Relaxed structures from a DFT study of B on O's site in PbZrO3 (Pbam)

They can include metastable forms and reference structures, such as a clean host or a free molecule. Learned potentials proposed many of the starting structures, and made any amorphous part.

A periodic cell (BO47Pb16Zr16, charge -4, atomic moments summing to 0.6 μB), relaxed in r2SCAN with forces of up to 0.11 eV/Å left:
80
Lattice="-5.9157 0 8.2202 5.9157 0 8.2202 0 11.8259 0" pbc="T T T"
O 0.027 2.986 1.758
O -0.011 8.829 1.756
Zr 1.41 4.432 2.03
Zr -1.405 7.394 2.034
O -0.006 5.905 2.163
B -0.003 11.825 2.176
Pb 1.117 1.323 3.915
Pb -1.11 10.498 3.927
Pb -1.806 4.543 4.048
O 1.543 4.22 4.095
Pb 1.826 7.278 4.067
O -1.54 7.612 4.097
O -1.464 1.943 4.156
O 1.464 9.886 4.156
O 0.005 0.002 5.75
O -2.947 5.91 5.826
O 2.959 5.91 5.83
O -2.967 0.028 5.948
O 2.979 11.793 5.942
O 0.007 5.916 6.102
Zr -1.568 1.497 6.168
Zr 4.381 1.464 6.181
O 3.107 3.12 6.204
Zr 1.397 4.418 6.152
Zr -1.39 7.404 6.153
O -3.104 8.7 6.215
Zr 1.574 10.33 6.169
Zr -4.372 10.361 6.178
O -2.792 3.112 6.437
O 2.792 8.707 6.429
O 0.092 2.878 6.499
O -0.094 8.953 6.499
O -1.19 1.073 8.229
Pb 1.223 1.522 8.172
O 4.153 1.543 8.224
Pb 4.22 4.279 8.17
Pb -1.787 4.423 8.208
O 1.78 4.707 8.211
O -4.133 4.814 8.221
O 4.141 7.01 8.222
O -1.771 7.107 8.211
Pb 1.798 7.405 8.212
Pb -4.215 7.55 8.179
O -4.166 10.296 8.224
Pb -1.214 10.299 8.177
O 1.196 10.75 8.226
Pb -4.78 1.205 8.6
Pb 4.78 10.614 8.606
O 0.207 2.789 10.037
O -0.186 9.02 10.03
O -2.812 3.03 10.075
O 2.836 8.812 10.055
O 3.187 3.371 10.167
O -3.16 8.476 10.158
Zr -1.503 1.464 10.287
Zr 4.197 1.585 10.329
Zr 1.415 4.473 10.284
O -0.005 5.902 10.328
Zr -1.408 7.349 10.283
Zr -4.199 10.242 10.332
Zr 1.506 10.357 10.291
O 2.718 0.199 10.516
O -2.72 11.632 10.533
O -2.894 5.826 10.638
O 2.886 6.013 10.64
O -0.001 11.82 10.717
O -1.345 1.83 12.315
O 1.6 4.147 12.343
O -1.592 7.673 12.344
O 1.361 9.992 12.315
Pb 1.172 1.444 12.36
Pb -1.834 4.381 12.428
Pb 1.833 7.429 12.444
Pb -1.174 10.387 12.367
O 0.003 11.824 13.938
O 0.011 5.917 14.29
Zr 1.403 4.407 14.408
Zr -1.392 7.416 14.409
O 0.058 2.904 14.541
O -0.053 8.924 14.545

A periodic cell (BO47Pb16Zr16, charge +1), relaxed in r2SCAN with forces of up to 0.16 eV/Å left:
80
Lattice="-5.9157 0 8.2202 5.9157 0 8.2202 0 11.8259 0" pbc="T T T"
O -0.152 3.203 1.887
O -0.244 9.184 1.895
O 0.187 0.214 2.372
Pb -1.884 4.297 3.84
Pb 1.731 7.573 3.83
Pb 1.121 1.405 4.13
O -1.289 1.811 4.09
O -1.634 7.785 4.069
O 1.354 10.054 4.087
O 1.298 4.54 4.176
Pb -1.178 10.302 4.179
B 0.12 5.265 4.428
O 0.091 5.957 5.62
O -2.93 5.851 5.744
O 0.124 0.121 5.785
O -2.796 11.691 6.05
O 3.059 11.753 5.995
Zr 1.561 10.357 6.146
Zr -1.52 1.491 6.17
Zr -4.395 4.421 6.176
Zr -1.515 7.431 6.157
O -3.139 8.685 6.203
O -0.233 9.071 6.222
Zr -4.351 10.325 6.157
O -3.048 2.872 6.3
O 2.967 5.94 6.292
Zr 1.664 4.36 6.355
O 3.007 2.926 6.458
O 0.014 3.014 6.49
O 2.84 8.789 6.454
Pb -4.68 1.373 7.984
O -1.245 7.104 8.145
Pb 1.703 7.387 8.111
O -1.294 1.096 8.211
O 4.754 1.139 8.21
Pb 4.66 4.313 8.199
O -4.579 4.761 8.231
O 4.577 7.242 8.232
Pb -1.243 10.331 8.186
Pb 4.619 10.251 8.195
O 1.126 10.591 8.182
O -4.675 10.669 8.195
Pb 1.231 1.468 8.326
Pb -1.175 4.347 8.298
O 1.231 4.848 8.254
Pb -4.632 7.226 8.677
O 2.847 2.828 9.797
O -0.025 2.985 9.865
O 2.83 8.814 9.864
O -2.931 2.961 10.143
Zr 4.386 1.445 10.222
Zr -4.323 4.333 10.22
Zr -1.411 7.343 10.189
O -3.152 8.721 10.153
O -0.225 9.076 10.183
Zr -4.379 10.421 10.237
Zr 1.533 10.365 10.248
Zr -1.516 1.425 10.292
Zr 1.544 4.391 10.319
O -2.978 5.932 10.321
O 2.959 5.95 10.344
Zr 4.356 7.514 10.292
O 3.078 11.727 10.339
O 0.196 0.194 10.463
O -0.083 5.82 10.539
O -2.82 11.719 10.456
Pb 1.264 1.389 12.322
O -1.189 1.824 12.329
O 1.045 4.024 12.334
Pb -1.211 4.521 12.331
O -1.6 7.675 12.306
Pb -1.195 10.093 12.254
O 1.348 10.139 12.3
Pb 1.642 7.39 12.563
O 0.036 5.971 14.055
O 0.282 0.272 14.196
Zr -1.507 1.433 14.341
Zr -1.441 7.391 14.393
O -0.206 9.103 14.416
O -0.071 3.064 14.755

A periodic cell (BO47Pb16Zr16, charge -1), relaxed in r2SCAN with forces of up to 0.18 eV/Å left:
80
Lattice="-5.9157 0 8.2202 5.9157 0 8.2202 0 11.8259 0" pbc="T T T"
O 0.027 8.852 1.825
O 0.16 0.243 1.898
O -0.158 3.833 1.896
B -0.51 5.241 1.908
Zr 1.472 10.287 2.064
Pb 1.117 6.958 3.983
O -1.029 1.68 4.087
Pb -1.415 4.354 4.132
O 1.363 4.467 4.113
O -1.305 7.666 4.119
O 1.196 10.533 4.097
Pb 1.474 1.105 4.161
Pb -1.544 10.026 4.205
O -2.953 5.924 5.821
O 2.971 8.907 5.824
O -3.022 2.878 5.937
O 2.956 2.888 5.912
O -2.949 8.928 5.934
O -2.877 11.811 5.858
O 3.064 11.775 5.878
O 3.077 5.819 6.011
Zr -1.461 1.422 6.135
O 0.054 5.98 6.144
Zr 4.379 7.355 6.124
Zr 4.439 1.402 6.214
Zr -4.366 4.371 6.201
Zr 1.513 4.354 6.151
Zr -1.51 7.322 6.215
Zr 1.468 10.242 6.177
O -0.143 9.034 6.321
O 0.205 0.169 6.357
O -0.01 3.023 6.524
Pb 4.29 4.436 8.034
Pb 1.381 1.19 8.223
O -1.735 1.572 8.198
O 4.382 1.646 8.245
O -4.077 4.538 8.222
O 1.775 4.662 8.227
O -1.672 7.603 8.212
O 4.077 7.664 8.19
O 1.863 10.455 8.195
O -4.135 10.629 8.217
Pb -4.451 1.147 8.258
Pb -1.281 4.063 8.279
Pb -1.498 10.013 8.311
Pb -4.775 6.974 8.435
Pb 1.398 7.136 8.423
Pb 4.345 10.003 8.369
O 0.082 0.005 9.874
O 0.081 2.946 9.918
O -0.129 5.854 9.932
O 0.08 8.851 9.992
Zr -1.418 1.331 10.287
Zr 4.357 1.462 10.301
Zr -4.072 4.371 10.307
Zr 1.488 4.391 10.304
Zr 4.389 7.243 10.28
Zr -1.474 7.345 10.289
Zr 1.492 10.296 10.304
O -2.71 2.987 10.435
O 2.497 6.33 10.425
O -2.792 9.075 10.425
O 3.122 9.091 10.421
O -2.955 0.057 10.522
O 2.922 0.149 10.458
O 3.078 3.142 10.527
O -3.07 6.103 10.46
O -1.076 1.599 12.317
O 1.154 4.672 12.32
O -1.118 7.543 12.309
O 1.192 10.54 12.325
Pb -1.584 10.084 12.447
Pb 1.461 7.131 12.481
Pb 1.49 1.213 12.558
Pb -1.338 4.09 12.552
O -0.104 3.148 14.388
Zr 1.458 10.26 14.398
O 0.271 0.261 14.531
O 0.071 6.048 14.638
O -0.146 9.059 14.557

A periodic cell (BO47Pb16Zr16, charge +5), relaxed in HSE06 with forces of up to 0.18 eV/Å left:
80
Lattice="-5.9157 0 8.2202 5.9157 0 8.2202 0 11.8259 0" pbc="T T T"
O 0.189 2.845 1.887
O 0.294 8.278 1.984
Zr 1.506 10.502 2.092
O -0.182 11.608 2.317
O -1.343 1.752 4.105
Pb -1.839 4.177 4.077
O 1.735 4.277 4.096
O -1.61 7.557 4.109
O 1.279 10.094 4.133
Pb -1.16 10.378 4.243
Pb 1.113 1.478 4.306
Pb 1.746 7.447 4.629
O -0.104 11.755 5.849
O -3.098 6.022 5.954
O -3.037 0.057 6.104
O 2.836 0.107 6.096
Zr 4.375 1.445 6.141
Zr 1.416 4.39 6.148
Zr -4.345 10.343 6.15
Zr -1.572 1.443 6.202
O 0.256 2.716 6.229
O -2.675 3.173 6.225
O -0.055 5.818 6.184
O 2.813 6.024 6.17
Zr -1.391 7.355 6.157
Zr 1.544 10.386 6.187
O 3.226 3.17 6.312
O -3.053 8.78 6.261
O 2.83 8.785 6.337
O -0.115 8.928 6.409
Pb -4.23 7.202 7.657
Pb 4.757 10.416 7.945
Pb -4.76 1.469 8.138
Pb -1.637 4.48 8.069
Pb 1.808 7.25 8.08
O 4.714 1.196 8.225
O -1.185 1.256 8.23
Pb 1.235 1.509 8.248
Pb 4.1 4.325 8.225
O -4.12 4.585 8.197
O 1.712 4.553 8.235
O 4.267 7.13 8.24
Pb -1.164 10.276 8.167
O -4.752 10.545 8.242
O 1.126 10.697 8.238
O -1.819 7.029 8.255
O -0.185 8.931 10.097
O 2.942 8.948 10.106
O 0.276 2.705 10.204
O 3.185 3.112 10.154
O -2.617 3.251 10.174
Zr -4.332 4.226 10.238
B -4.377 7.711 10.22
O -3.303 8.595 10.168
Zr -1.521 1.44 10.271
Zr 4.359 1.426 10.271
Zr 1.378 4.435 10.271
O -0.177 5.768 10.341
O -4.108 6.371 10.339
Zr -1.364 7.392 10.266
Zr 4.234 7.512 10.258
Zr 1.51 10.413 10.281
O -3.03 0.056 10.364
O 2.759 0.176 10.403
O 2.906 5.982 10.46
O -0.115 11.769 10.638
Pb 1.221 1.493 12.136
O -1.372 1.81 12.342
O 1.689 4.144 12.315
O -1.789 7.39 12.299
O 1.288 10.101 12.324
Pb 1.827 7.337 12.407
Pb -1.098 10.317 12.37
Pb -1.706 4.226 12.458
O -0.19 11.633 14.217
O -0.014 5.809 14.283
Zr 1.426 4.323 14.372
Zr -1.369 7.312 14.372
O -0.093 8.871 14.472
O 0.209 2.728 14.565

A periodic cell (BO47Pb16Zr16, charge +4, net moment 1 μB), relaxed in HSE06 with forces of up to 0.14 eV/Å left:
80
Lattice="-5.9157 0 8.2202 5.9157 0 8.2202 0 11.8259 0" pbc="T T T"
O 0.222 2.78 1.865
O 0.392 8.173 2.001
Zr 1.5 10.528 2.097
O -0.207 11.598 2.307
Pb -1.643 4.386 3.748
O -1.303 1.743 4.102
O 1.665 4.309 4.093
O -1.604 7.526 4.114
O 1.281 10.097 4.125
Pb 1.09 1.498 4.306
Pb -1.181 10.364 4.322
Pb 1.659 7.367 4.654
O -0.051 11.785 5.86
O -3.083 5.98 5.98
O 2.903 0.031 6.103
Zr 4.37 1.456 6.145
O 2.854 5.976 6.111
O -2.951 11.791 6.057
Zr -1.59 1.469 6.175
O 3.156 3.117 6.235
Zr 1.415 4.384 6.188
O 0.024 5.909 6.153
Zr -1.416 7.347 6.197
O -3.107 8.74 6.2
Zr -4.354 10.347 6.166
Zr 1.545 10.373 6.171
O 0.197 2.752 6.263
O -2.845 3.026 6.43
O 2.78 8.731 6.358
O -0.174 8.973 6.356
Pb -4.3 7.152 7.659
Pb 4.742 10.447 7.942
Pb -4.754 1.539 8.128
Pb -1.738 4.44 8.092
Pb 1.821 7.265 8.13
O -1.188 1.213 8.225
O 4.679 1.189 8.225
Pb 1.205 1.466 8.225
O 1.734 4.585 8.241
O -4.186 4.662 8.23
O -1.799 7.075 8.239
Pb -1.162 10.284 8.206
O -4.754 10.523 8.245
O 1.138 10.654 8.239
Pb 4.179 4.374 8.267
O 4.231 7.093 8.251
O 0.281 2.683 10.143
O -0.17 8.91 10.1
O 2.962 8.896 10.128
O 3.228 3.158 10.192
O -2.656 3.261 10.155
Zr -4.398 4.281 10.248
B -4.223 7.736 10.227
O -3.235 8.705 10.155
Zr -1.529 1.449 10.262
Zr 4.357 1.399 10.278
Zr 1.347 4.435 10.273
O -0.218 5.737 10.312
Zr -1.39 7.37 10.271
Zr 4.312 7.445 10.278
Zr 1.525 10.374 10.284
O -3.053 0.093 10.373
O 2.744 0.172 10.395
O -3.78 6.438 10.355
O 2.866 5.979 10.514
O -0.12 11.754 10.611
Pb 1.197 1.504 12.123
O -1.326 1.816 12.327
O 1.515 4.119 12.304
O -1.728 7.44 12.308
O 1.28 10.084 12.322
Pb 1.835 7.392 12.412
Pb -1.097 10.306 12.363
Pb -1.742 4.239 12.482
O -0.147 11.67 14.209
Zr 1.446 4.319 14.312
O 0.009 5.857 14.332
Zr -1.396 7.32 14.351
O -0.141 8.906 14.488
O 0.138 2.789 14.622

A periodic cell (BO47Pb16Zr16, charge +3), relaxed in HSE06 with forces of up to 0.25 eV/Å left:
80
Lattice="-5.9157 0 8.2202 5.9157 0 8.2202 0 11.8259 0" pbc="T T T"
O 0.026 3.041 1.756
O -0.148 8.947 1.939
O 0.101 0.124 2.348
Pb -1.928 4.253 3.904
Pb 1.928 7.62 3.985
Pb 1.099 1.35 4.095
O -1.282 1.774 4.1
O 1.227 4.532 4.098
O -1.824 7.88 4.112
O 1.376 10.119 4.101
B 0.24 5.494 4.18
Pb -1.165 10.304 4.172
O -0.045 5.919 5.476
O 0.126 0.134 5.847
O -3.026 5.934 5.824
O 2.843 6.036 6.032
O -2.85 11.719 6.014
O 3.035 11.777 6.026
Zr 4.392 1.425 6.121
Zr -1.515 7.439 6.117
Zr -1.558 1.45 6.157
Zr -4.392 4.421 6.211
Zr -4.358 10.345 6.157
Zr 1.567 10.38 6.162
O 3.061 3.019 6.338
Zr 1.647 4.381 6.268
O -0.2 9.022 6.258
O -2.926 2.972 6.414
O -3.145 8.722 6.403
O 2.84 8.801 6.413
O 0.044 3.001 6.5
Pb 1.809 7.442 8.067
O -1.217 1.143 8.206
O 4.68 1.187 8.211
Pb -4.762 1.415 8.15
Pb 1.145 1.422 8.196
Pb -1.254 4.184 8.175
Pb 4.708 4.219 8.211
O 1.366 4.857 8.194
O -1.619 7.156 8.162
Pb -1.21 10.244 8.218
Pb 4.71 10.235 8.167
O -4.738 10.607 8.209
O 1.158 10.617 8.206
O -4.581 4.851 8.25
O 4.314 7.124 8.276
Pb -4.103 7.428 8.327
O 0.021 2.967 9.857
O -2.83 3.031 10.044
O 2.787 8.747 9.969
O -3.097 8.786 10.085
O -0.197 9.018 10.123
O 3.032 3.039 10.156
Zr -4.262 4.34 10.183
Zr 1.452 4.434 10.205
Zr -1.396 7.347 10.219
Zr -1.514 1.404 10.291
Zr 4.354 1.416 10.25
Zr 4.329 7.515 10.317
Zr -4.367 10.395 10.257
Zr 1.524 10.365 10.267
O -3.126 6.06 10.402
O -2.915 11.806 10.4
O 3.017 11.75 10.397
O 0.124 0.122 10.53
O -0.095 5.835 10.51
O 2.92 5.904 10.633
Pb 1.204 1.355 12.32
O -1.186 1.857 12.317
O 1.228 4.106 12.33
O -1.612 7.693 12.321
O 1.327 10.071 12.321
Pb -1.14 4.456 12.364
Pb 1.7 7.309 12.401
Pb -1.128 10.121 12.352
O 0.154 0.152 14.145
O -0.071 5.852 14.145
Zr -1.421 7.33 14.428
O -0.217 9.044 14.497
O 0.006 2.992 14.76

A periodic cell (BO47Pb16Zr16, charge +2, net moment 1 μB), relaxed in HSE06 with forces of up to 0.25 eV/Å left:
80
Lattice="-5.9157 0 8.2202 5.9157 0 8.2202 0 11.8259 0" pbc="T T T"
O 0.024 3.044 1.734
O -0.199 9.035 1.967
O 0.116 0.145 2.354
Pb 1.822 7.566 3.883
Pb -1.918 4.265 3.955
Pb 1.09 1.361 4.115
O -1.282 1.788 4.1
O 1.26 4.529 4.091
O -1.803 7.863 4.111
O 1.35 10.125 4.101
Pb -1.157 10.296 4.112
B 0.167 5.42 4.168
O -0.007 5.949 5.483
O -3.019 5.939 5.845
O 0.127 0.147 5.863
O -2.864 11.732 6.026
O 3.016 11.793 6.01
Zr 4.384 1.422 6.125
O 2.852 6.039 6.122
Zr -1.489 7.437 6.128
Zr -1.566 1.45 6.165
Zr -4.386 4.416 6.18
Zr -4.357 10.337 6.165
Zr 1.568 10.364 6.154
O 3.051 3.023 6.337
Zr 1.634 4.396 6.264
O -0.191 9.031 6.262
O -3.137 8.72 6.366
O -2.959 2.94 6.457
O 0.026 3.015 6.498
O 2.872 8.834 6.47
Pb -4.759 1.444 8.128
Pb 1.84 7.413 8.08
O -1.215 1.125 8.211
O 4.678 1.164 8.204
Pb 1.153 1.439 8.183
Pb -1.227 4.214 8.217
Pb 4.712 4.263 8.177
O -4.562 4.838 8.234
O 1.347 4.832 8.208
O -1.589 7.185 8.161
Pb -1.2 10.249 8.204
Pb 4.696 10.214 8.177
O -4.724 10.596 8.21
O 1.156 10.622 8.209
O 4.359 7.157 8.286
Pb -4.119 7.369 8.349
O 0.018 2.961 9.849
O 2.808 8.756 9.992
O -2.839 3.02 10.05
O 3.011 3.001 10.068
O -3.129 8.766 10.112
O -0.206 9.043 10.139
Zr 4.357 1.436 10.236
Zr -4.272 4.338 10.183
Zr 1.478 4.421 10.237
Zr -1.382 7.345 10.23
Zr -1.507 1.405 10.293
O -3.081 6.041 10.35
Zr 4.368 7.479 10.319
Zr -4.367 10.411 10.252
Zr 1.543 10.362 10.259
O 3.031 11.749 10.398
O -2.889 11.788 10.413
O -0.092 5.831 10.469
O 0.132 0.126 10.553
O 2.924 5.916 10.596
Pb 1.202 1.356 12.327
O -1.197 1.871 12.32
O 1.086 4.101 12.33
O -1.572 7.665 12.32
Pb -1.122 10.11 12.319
O 1.336 10.06 12.318
Pb -1.187 4.461 12.359
Pb 1.73 7.365 12.415
O 0.151 0.154 14.128
O -0.083 5.842 14.19
Zr -1.424 7.344 14.402
O -0.199 9.041 14.495
O 0.005 2.982 14.78

A periodic cell (BO47Pb16Zr16, charge +1), relaxed in HSE06 with forces of up to 0.16 eV/Å left:
80
Lattice="-5.9157 0 8.2202 5.9157 0 8.2202 0 11.8259 0" pbc="T T T"
O -0.206 8.995 1.728
O 0.171 2.869 1.946
Zr 1.433 4.449 2.199
O -0.059 11.789 2.337
B -0.024 6.133 3.299
O -0.862 7.002 3.852
Pb 1.165 1.493 4.084
O -1.364 1.717 4.099
Pb -1.93 4.276 4.095
Pb 1.999 7.609 4.141
O 1.288 10.084 4.084
Pb -1.132 10.477 4.078
O 1.941 3.851 4.162
O -2.903 5.891 5.7
O 2.969 5.941 5.848
O -3.006 8.753 5.818
O -0.087 11.737 5.842
O -3.002 0.024 5.962
O 2.918 0.058 6.03
Zr 1.454 4.434 6.097
Zr -4.34 10.336 6.11
Zr 1.545 10.397 6.145
Zr -1.561 1.453 6.16
Zr 4.375 1.477 6.174
Zr -1.502 7.32 6.223
O 2.786 8.747 6.234
O 0.207 2.808 6.293
O -2.78 3.095 6.343
O 0.111 5.979 6.304
O -0.113 8.891 6.399
O 3.179 3.101 6.475
Pb 1.451 7.272 7.832
Pb -1.142 10.236 8.135
Pb 4.824 10.338 8.135
O -1.212 1.229 8.205
O 4.761 1.237 8.222
Pb 1.168 1.62 8.212
Pb 4.114 4.357 8.246
O -4.2 4.686 8.241
O 1.788 4.713 8.186
O -1.743 7.202 8.166
O 4.196 7.162 8.168
O -4.68 10.658 8.16
O 1.189 10.655 8.2
Pb -4.729 1.63 8.251
Pb -1.816 4.358 8.294
Pb -4.572 7.205 8.705
O 0.149 2.88 10.012
O 3.116 3.079 10.045
O -0.19 9.017 9.953
O -2.762 3.12 10.064
Zr 4.21 7.526 10.104
Zr 1.403 4.492 10.248
Zr -1.421 7.41 10.212
O -3.159 8.751 10.157
Zr -4.379 10.386 10.233
Zr 4.338 1.445 10.269
Zr -1.551 1.46 10.258
O 0.005 5.953 10.28
Zr 1.472 10.417 10.263
O 2.903 0.028 10.4
O -3.025 0.07 10.383
O 2.771 8.821 10.419
O -2.983 5.937 10.509
O -0.046 0.025 10.619
O 3.003 5.907 10.571
O -1.339 1.859 12.332
O 1.568 4.12 12.305
Pb -1.718 4.345 12.304
O -1.5 7.69 12.292
O 1.139 10.034 12.305
Pb 1.126 1.52 12.378
Pb 1.554 7.475 12.43
Pb -1.163 10.411 12.367
O -0.029 11.812 14.038
O 0.068 5.966 14.242
Zr 1.433 4.469 14.403
Zr -1.385 7.375 14.363
O 0.207 2.833 14.56
O -0.141 8.994 14.572

A periodic cell (BO47Pb16Zr16, net moment 1 μB), relaxed in HSE06 with forces of up to 0.18 eV/Å left:
80
Lattice="-5.9157 0 8.2202 5.9157 0 8.2202 0 11.8259 0" pbc="T T T"
O -0.199 8.982 1.706
O 0.173 2.856 1.94
Zr 1.378 4.509 2.23
O -0.054 11.781 2.34
B -0.027 6.132 3.223
O -0.885 7.031 3.846
Pb -1.807 4.338 3.966
Pb 1.159 1.45 4.086
O -1.344 1.728 4.101
Pb 1.924 7.477 4.095
O 1.301 10.098 4.093
O 1.928 3.858 4.153
Pb -1.103 10.448 4.19
O -2.862 5.84 5.795
O 3.034 5.891 5.776
O -3.013 8.761 5.847
O -0.062 11.773 5.829
O -2.956 11.818 5.933
O 2.929 0.057 6.032
Zr 1.459 4.423 6.095
Zr -4.34 10.348 6.125
Zr -1.571 1.482 6.159
Zr 4.374 1.491 6.179
Zr -1.506 7.325 6.173
Zr 1.581 10.354 6.159
O 0.179 2.836 6.306
O 0.166 6.019 6.289
O 2.873 8.803 6.321
O -0.133 8.952 6.324
O -2.859 3.025 6.461
O 3.145 3.082 6.487
Pb 1.319 7.175 8.022
O -1.638 7.269 8.147
Pb -1.157 10.236 8.099
Pb 4.823 10.333 8.144
O -1.194 1.182 8.205
O 4.737 1.236 8.226
Pb 1.162 1.585 8.191
O 1.809 4.752 8.175
O 4.286 7.083 8.193
O -4.654 10.638 8.168
O 1.165 10.696 8.196
Pb -4.716 1.711 8.265
Pb -1.883 4.37 8.304
Pb 4.141 4.359 8.26
O -4.241 4.703 8.278
Pb -4.661 7.236 8.71
O -0.21 9.061 9.944
O 0.138 2.876 10.002
O -2.817 3.067 10.02
O 3.12 3.09 10.075
Zr 4.192 7.508 10.128
O 0.097 6.033 10.155
Zr -1.428 7.428 10.224
O -3.172 8.708 10.185
Zr -4.383 10.378 10.247
Zr 4.346 1.428 10.271
Zr -1.565 1.473 10.257
Zr 1.4 4.473 10.271
O 2.751 8.831 10.311
Zr 1.46 10.425 10.254
O -2.999 0.032 10.396
O 2.883 0.047 10.399
O 3.007 5.869 10.54
O -2.846 5.87 10.559
O -0.039 0.041 10.662
O -1.345 1.849 12.332
O 1.446 4.176 12.31
Pb -1.723 4.415 12.321
O -1.273 7.673 12.294
O 1.143 9.99 12.302
Pb 1.094 1.527 12.366
Pb -1.16 10.408 12.361
Pb 1.417 7.506 12.471
O -0.014 11.814 14.029
O 0.099 6.014 14.262
Zr 1.437 4.491 14.385
Zr -1.437 7.401 14.376
O 0.172 2.863 14.588
O -0.12 8.988 14.599

A periodic cell (BO47Pb16Zr16, charge -1), relaxed in HSE06 with forces of up to 0.13 eV/Å left:
80
Lattice="-5.9157 0 8.2202 5.9157 0 8.2202 0 11.8259 0" pbc="T T T"
O -0.191 8.967 1.677
O 0.189 2.805 1.962
Zr 1.351 4.537 2.239
O -0.072 11.761 2.313
B -0.037 6.136 3.128
Pb -1.678 4.382 3.827
O -0.906 7.06 3.841
Pb 1.162 1.453 4.033
Pb 1.831 7.341 4.046
O -1.324 1.698 4.099
O 1.297 10.148 4.087
O 1.893 3.857 4.154
Pb -1.096 10.462 4.201
O 3.029 5.884 5.772
O -2.971 0.01 5.926
O -2.899 5.872 5.874
O -2.975 8.793 5.87
O -0.079 11.762 5.864
O 2.918 0.07 6.037
Zr -1.576 1.497 6.149
Zr 1.464 4.406 6.109
Zr -1.503 7.316 6.147
Zr -4.33 10.347 6.13
Zr 1.597 10.338 6.145
Zr 4.375 1.488 6.184
O 0.166 2.837 6.313
O 0.169 6.007 6.269
O -0.099 8.947 6.324
O 2.951 8.873 6.409
O -2.892 3.005 6.51
O 3.144 3.08 6.466
Pb 1.265 7.147 8.049
O -1.58 7.287 8.135
Pb -1.15 10.222 8.064
Pb 4.818 10.31 8.124
O -1.192 1.176 8.203
O 4.714 1.252 8.226
Pb 1.155 1.553 8.165
Pb 4.165 4.386 8.247
O 1.808 4.74 8.176
O 4.295 7.044 8.193
O -4.632 10.636 8.164
O 1.169 10.714 8.195
Pb -4.7 1.733 8.265
Pb -1.923 4.382 8.309
O -4.275 4.703 8.304
Pb -4.697 7.255 8.692
O -0.197 9.061 9.94
O 0.157 2.845 10.008
O -2.803 3.055 10.023
O 3.151 3.126 10.11
O 0.088 6.023 10.11
Zr 4.18 7.487 10.131
Zr -1.561 1.464 10.246
Zr -1.435 7.436 10.223
O -3.167 8.703 10.163
Zr -4.383 10.367 10.241
Zr 1.462 10.42 10.249
Zr 4.348 1.42 10.262
Zr 1.396 4.467 10.282
O 2.768 8.857 10.298
O -3.005 0.031 10.392
O 2.851 0.077 10.399
O -2.807 5.862 10.574
O 2.928 5.909 10.554
O -0.046 0.026 10.683
O -1.342 1.845 12.329
O 1.327 4.199 12.315
Pb -1.721 4.391 12.322
O -1.145 7.656 12.289
O 1.144 9.979 12.305
Pb 1.086 1.553 12.353
Pb -1.157 10.408 12.356
Pb 1.385 7.504 12.467
O -0.027 11.799 14.021
O 0.07 5.993 14.305
Zr 1.441 4.502 14.365
Zr -1.463 7.407 14.358
O 0.166 2.855 14.601
O -0.091 8.963 14.62

A periodic cell (BO47Pb16Zr16, charge -2, net moment 1 μB), relaxed in HSE06 with forces of up to 0.10 eV/Å left:
80
Lattice="-5.9157 0 8.2202 5.9157 0 8.2202 0 11.8259 0" pbc="T T T"
O 0.262 2.737 1.819
O -0.25 9.076 1.813
B -0.001 5.907 2.069
O -0.001 11.82 2.401
Pb -1.455 4.673 3.824
Pb 1.447 7.15 3.829
Pb 1.134 1.4 4.12
O -1.261 1.737 4.109
O 1.644 4.059 4.105
O -1.648 7.779 4.112
O 1.265 10.077 4.111
Pb -1.131 10.431 4.125
O -2.982 5.944 5.792
O 2.991 5.875 5.803
O 0.004 11.823 5.839
O 0.003 5.915 5.927
O -2.973 0.029 6.043
O 2.985 11.785 6.042
Zr -1.554 1.492 6.147
Zr 1.559 10.33 6.148
Zr 4.34 1.5 6.167
Zr 1.483 4.439 6.194
Zr -1.48 7.385 6.197
Zr -4.336 10.324 6.171
O 3.021 2.975 6.269
O -3.029 8.836 6.28
O 0.143 2.852 6.425
O -2.836 3.036 6.424
O 2.839 8.782 6.439
O -0.14 8.97 6.433
Pb -4.73 1.462 8.124
Pb -1.65 4.411 8.137
Pb 1.663 7.414 8.142
Pb 4.734 10.358 8.129
O -1.161 1.141 8.211
O 4.724 1.155 8.217
Pb 1.187 1.578 8.155
O -3.999 4.737 8.22
O 1.684 4.767 8.218
O -1.692 7.045 8.219
O 4.019 7.081 8.23
Pb -1.181 10.246 8.162
O -4.72 10.671 8.218
O 1.166 10.685 8.212
Pb 4.514 4.69 8.436
Pb -4.496 7.127 8.442
O 0.247 2.776 10.02
O -2.652 3.061 9.999
O 2.662 8.768 10
O -0.234 9.036 10.013
O 3.232 3.182 10.172
O -3.223 8.643 10.172
Zr -1.494 1.398 10.262
Zr 4.376 1.486 10.271
Zr -4.296 4.243 10.274
Zr 1.432 4.449 10.276
O -0.006 5.903 10.33
Zr -1.429 7.374 10.28
Zr 4.3 7.581 10.287
Zr -4.372 10.336 10.274
Zr 1.497 10.424 10.264
O 2.947 0.026 10.391
O -2.949 11.801 10.391
O -2.861 5.84 10.713
O 2.855 5.988 10.714
O -0.002 11.82 10.664
O -1.289 1.807 12.322
O 1.321 4.17 12.346
O -1.315 7.646 12.35
O 1.294 10.015 12.323
Pb 1.093 1.54 12.387
Pb -1.73 4.498 12.41
Pb 1.731 7.331 12.421
Pb -1.088 10.29 12.403
O 0.004 -0.001 14.047
Zr 1.487 4.434 14.338
Zr -1.48 7.386 14.342
O 0.008 5.914 14.521
O 0.187 2.811 14.62
O -0.188 9.017 14.617
